Computed values

Compound; Symmetry; Case; Functional; Remark; Result; measured
β-Y2Si2O7; C2/m; -; SevenNet-0 (machine-learned potential); -; formation energy from the elements -3.26 eV per atom; -
HfW; P4/nmm; -; SG4; -; wavenumber of the lowest-lying optical phonon at the Brillouin zone centre (negative if imaginary) 95.57 cm^-1; -
InMg5; P4/mmm; -; BEEF-vdW; -; density of electronic states g(E) within roughly 0.2 eV on either side of the Fermi level 0.431 states/eV per atom; -
V2W3C2N3; P-6m2; -; PBEsol; -; "density of electronic states g(E) within roughly 0.2 eV on either side of the Fermi level 0.278 states/eV per atom; G_VRH 246.5 GPa; Hill-averaged Young's modulus 606.0 GPa; elastic stiffness c11 687.4 GPa; elastic stiffness c12 192.2 GPa; elastic stiffness c13 192.2 GPa"; -
ZrRuN; P4/nmm; -; PBEsol; without LO-TO splitting; highest optical phonon frequency at Γ 618 cm^-1; -
La2SnSe4; C2/m; -; PET-OMAD-S (machine-learned potential); without LO-TO splitting; highest optical phonon frequency at Γ 172 cm^-1; -
Co2FeAl; P4/mmm; -; r²SCAN; -; net magnetic moment μ 1.25 μ_B/atom; Co2FeAl (Fm-3m): saturation moment per atom = 1.175 μB (polycrystal, 10 K, M-H loop)
PdHgF6; R-3; in the unit cell of NiHgF6; B3LYP+SOC; -; theoretical smallest direct gap 4.000 eV; -
CdHgZn5Se7; R3m; -; HSE06; -; effective mass of electrons 0.11 m_e; -
TaSb2N3; P4/mmm; -; HSE06; -; bulk modulus 174 GPa; -
ZrMoSi6; P4/mmm; on the lattice of ZrMoAl6; PBEsol; -; "density of electronic states g(E) within roughly 0.2 eV on either side of the Fermi level 0.686 states/eV per atom; near-E_F spin polarization -5.16 %; maximum local spin moment 0.356 μ_B"; -
Zr2TaSiC4; P3m1; (11-20) plane strained biaxially by +1.5%; rev-vdW-DF2; -; density of electronic states g(E) within roughly 0.2 eV on either side of the Fermi level 0.396 states/eV per atom; -